Within DFT (LDA), Cr6InSi (Pm-3) (-1% biaxial strain in the (001) plane) is found to have a N(E) within ~0.2 eV of EF of 0.611 states/eV per atom.

Within DFT (r2SCAN), GaSb (Fm3̄m, cubic) is found to have a N(E) within ~0.2 eV of EF of 0.533 states/eV per atom and a ⟨vF⟩ of 11.62 10⁵ m/s.

Within hybrid DFT (HSE06), InGa₄P₄Sb (Cm, monoclinic) is found to have a calculated min. direct gap of 1.471 eV.

Co₂B (I4/mcm, tetragonal) was studied in DFT (PBEsol), where its N(E) within ~0.2 eV of EF equals 1.065 states/eV per atom, its near-EF spin polarization equals -49.65 % and its largest on-site spin moment equals 0.916 μ_B. In experiments on Co2B (I4/mcm), the ordered moment is 0.8 μB (tetragonal CuAl2-type, for Co).